First-principles data

At the PBE level, vacancy-ordered double perovskite rubidium hexachlorozirconate shows a V/N of 31.8 Å3/atom. In the lab, it shows a volume of 29.29 Å³/atom (diffraction).
According to r2SCAN+rVV10, body-centered cubic gold has a V/N of 17.4 Å3/atom. Experiment gives Au (Fm-3m) a volume of 16.88 Å³/atom (293 K, diffraction).